Simulation summary

With PBE, we obtain for Cs3Cl2Br (space group Immm, #71) (-2.4% uniaxial strain along [100]) (remark: doubtful) a harmonic mean of the directional hole effective masses of 1.962 m_e.

With HSE06@PBE, we obtain for InLiO2 (space group I41/amd, #141) a calculated Eg of 3.3 eV. In experiments on InLiO2 (I41/amd), the optical gap is 4.0 eV (from a Tauc plot, at an unstated temperature, by diffuse reflectance, on a powder).